{"compound": "Nb4VCrC2N4", "space_group": "#8", "system": "(100)-plane biaxial strain: -1.5%", "method": "r2SCAN+SOC", "density of states N(E) averaged over approximately EF ± 0.4 eV [states/eV per atom]": 0.358, "strain energy [meV atom⁻¹]": 10.42, "mean biaxial stress (tension positive) [GPa]": -11.14}
{"compound": "Ir5Ni", "space_group": "#123", "system": "(110)-plane biaxial strain: +2%", "method": "PBEsol+DMFT", "largest screened d-shell local moment in the paramagnetic phase [μ_B]": 0.152, "max. d-shell μ_inst [μ_B]": 1.071, "quasiparticle mass renormalisation": 1.128}
{"compound": "MoCuAl", "space_group": "#107", "method": "HSE03+SOC", "density of states N(E) averaged over approximately EF ± 0.2 eV [states/eV per atom]": 0.378, "mean Fermi velocity ⟨vF⟩ [10⁵ m/s]": 5.356}
{"compound": "Mg3Be2CdTe6", "space_group": "#8", "method": "HSE06", "theoretical Eg [eV]": 2.9}
{"compound": "InGa3P3Bi", "space_group": "#160", "method": "GGA-PBEsol", "lowest zone-center optical phonon frequency (negative if imaginary) [1/cm]": 13.23}
{"compound": "LaCoRh", "space_group": "#74", "system": "at the lattice parameters of LaIrRh", "method": "r²SCAN", "mean nearest-neighbour (NN) spacing [angstrom]": 2.865, "average distance from the Co site to its 6 nearest neighbors [angstrom]": 2.712}
{"compound": "Ta2Si", "space_group": "#140", "method": "GGA-PBEsol", "density of states N(E) averaged over approximately EF ± 0.4 eV [states/eV per atom]": 0.599}
{"compound": "K2AuBrCl3", "space_group": "#38", "method": "HSE06", "B0 [GPa]": 12}
{"compound": "BaLuO6Br", "space_group": "P312", "method": "r²SCAN", "E_form [eV per atom]": -1.6}
{"compound": "RbNa2SbO4", "space_group": "#121", "system": "(001)-plane biaxial strain: +1%", "method": "r2SCAN+D3(BJ)", "lowest zone-center optical phonon frequency (negative if imaginary) [1/cm]": 107.8, "average high-frequency dielectric constant": 2.725, "orientationally averaged refractive index in the long-wavelength limit": 1.651, "extraordinary minus ordinary refractive index": 0.017}
{"compound": "rock-salt CdO", "method": "mBEEF", "remark": "doubtful: the gap is so narrow that the bands may be crossed or inverted", "theoretical smallest direct gap [eV]": 1.251, "expt.": "smallest direct gap 2.28 eV (100 K, thermoreflectance)"}
{"compound": "Ag4ZrTe3S", "space_group": "#8", "system": "at the lattice parameters of Ag4TiTe3S", "method": "WC", "theoretical smallest direct gap [eV]": 1.736}